Computed values

The (10-10) surface of GaPdMg (P-62m, no. 189) (14.9-Å-thick slab) was studied in r2SCAN+SOC, where its density of states within about 0.2 eV of the Fermi level equals 0.328 states/eV per atom.
Al3InPAs3 (P3m1, no. 156) was studied in HISS, where its theoretical smallest direct gap equals 2.203 eV.
Within WC, a (010)-oriented film of In5AgLa6 (parent-cubic {110} orientation, thickness of about 8 Å, with replacement of the outermost indium by gallium) is found to have a density of states within about 0.2 eV of the Fermi level of 1.177 states/eV per atom.
Within LDA, the (010) surface of Cd3MgSSe3 (Cm, no. 8) (10.6-Å-thick slab) is found to have a theoretical smallest direct gap of 1.579 eV.
Zn2RbBO3Br2 (R32, no. 155) was studied in DD-RSH-CAM, where its theoretical widest gap near the Fermi level equals 7.615 eV and its theoretical gap between filled and empty levels equals 7.615 eV. When it is measured, the optical gap is 5.79 eV (UV absorption edge).
Within r2SCAN+rVV10, NiC2N2SeS (Cm, no. 8) is found to have a mean distance from S to its nearest neighbour of 1.640 Å and a mean distance from Se to its nearest neighbour of 1.793 Å.
Ta2V4RhNi (Pm) was studied in PBEsol, where its longitudinal speed of sound in a polycrystal equals 5.775 km/s, its transverse speed of sound in a polycrystal equals 3.072 km/s and its elastic Debye temperature equals 424.3 K.
Within optPBE-vdW, Cu substituting for Cd in CdHg3STe3 (R3m) (1 in 4) (remark: doubtful: it includes the strain energy of another functional's geometry) is found to have a substitution energy of 0.90 eV.
Within SCAN+rVV10, In at the Sb position in Pt7CaSb2P2 (I4/mmm, no. 139) (substitution level 1/4) (remark: doubtful: it includes the strain energy of another functional's geometry) is found to have a substitution energy of 0.09 eV.
Within r2SCAN, Cs2Al2P2S (C2/m) is found to have a theoretical band gap of 2.19 eV.
Within HSE06, a neutral missing Si atom (site 1 of 3) in SiSn (C2, no. 5) (Sn-rich environment, 30 atoms per supercell) (remark: doubtful: it includes the strain energy of another functional's geometry) is found to have a formation energy of 2.78 eV.
Within vdW-DF-cx, the (100) surface of RbMnSe2 (I-4m2) (7.9 Å film) (remark: doubtful: it includes the strain energy of another functional's geometry) is found to have a surface energy of 0.48 J/m2.
A neutral missing Cu atom in CuNi (P63/mmc, no. 194) (Cu-rich environment, 36 atoms per supercell) was studied in r2SCAN+rVV10 (remark: doubtful: it includes the strain energy of another functional's geometry), where its formation energy equals 1.47 eV.
Fe at the Cu position in chalcopyrite CuBSe2 (substitution level 1/8) was studied in PBEsol, where its net spin moment of the cell equals 3 μB and its largest spin moment on one atom equals 2.476 μB.
Within HSE06, the (110) surface of MnPt2Al (P4/mmm) (8.0 Å film) (remark: not the ground state; doubtful: it includes the strain energy of another functional's geometry) is found to have a surface energy of 1.66 J/m2.
HfSi3O8 (Immm, no. 71) was studied in PBEsol, where its mean electron effective mass equals 0.80 m_e.
The (100) surface of PdWNb6 (I4/mmm, no. 139) (9.2-Å-thick slab) was studied in PBEsol, where its work function equals 4.43 eV.
O at the N position (site 2 of 5) in InSc7N8 (Pmmm, no. 47) (substitution level 1/16) was studied in r2SCAN, where its lattice constant a equals 3.194 Å, its lattice constant b equals 4.516 Å, its lattice constant c equals 12.77 Å, its mean distance from the doped site to its 6 nearest neighbours equals 2.300 Å and its change in volume per atom equals -0.255 %.
Within HSEsol, NiIr6Ru (P4/mmm, no. 123) is found to have a density of states within about 0.4 eV of the Fermi level of 0.751 states/eV per atom.
Within PBEsol, Hf at the Ag position in AlAgTe2 (I-42d, no. 122) (substitution level 1/10) (remark: doubtful: the moment doesn't fit the electron count, so bands are partly filled on this k-mesh) is found to have a net spin moment of the cell of 2.263 μB and a largest spin moment on one atom of 0.837 μB.
Within PBEsol, the (111) surface of Y6Al2N (Fm-3m) (21.9 Å film) is found to have a surface energy of 1.16 J/m2.
The (110) surface of Ag2MgTeSe4 (Imma, no. 74) (8.3-Å-thick slab) was studied in BLYP, where its theoretical band gap equals 0.00 eV.
Nb3TeSe (Fmm2, no. 42) was studied in rev-vdW-DF2 (remark: doubtful: the average over energy may be far from the value at the Fermi level itself, and can even change the other way), where its density of states within about 0.4 eV of the Fermi level equals 0.559 states/eV per atom.
Within PBEsol, Pt4V3Ta (Fmm2, no. 42) is found to have a volume of 14.4 Å³/atom.
Within HSE06, a neutral missing Pd atom (site 1 of 3) in Cu6Pd6La (C2/m, no. 12) (26-atom host supercell, chemical potentials taken from the elemental phases) (remark: doubtful: it includes the strain energy of another functional's geometry) is found to have a formation energy of 1.46 eV.
Within HSE06, the (101) surface of Ti4Rh5Al (P4/mmm) (5.7 Å film) is found to have a density of states within about 0.2 eV of the Fermi level of 0.573 states/eV per atom.
A neutral Ti antisite on the Nb site (site 2 of 3) in TiNb2C3 (C2/m, no. 12) (36-atom host supercell, chemical potentials taken from the elemental phases) was studied in r2SCAN+SOC (remark: doubtful: it includes the strain energy of another functional's geometry), where its formation energy equals -0.77 eV.
Within r2SCAN, Sr6SiGeO2 (Pmn21, no. 31) is found to have a mean electron effective mass of 0.19 m_e.
Within r2SCAN+SOC, the (110) surface of IrRhZnAl (F-43m) (8.4 Å film) (remark: doubtful) is found to have a density of states within about 0.2 eV of the Fermi level of 0.479 states/eV per atom.
The (110) surface of CdMgSSe (Pmn21, no. 31) (10.8-Å-thick slab) was studied in PBEsol, where its ionization energy equals 6.08 eV.
Within HSE06, SbScO3 (R3m, no. 160) is found to have a bulk modulus of 86 GPa.
Within optB88-vdW, the (100) surface of Ta8Pt (I4/mmm) (19.2 Å film) is found to have a work function of 4.24 eV.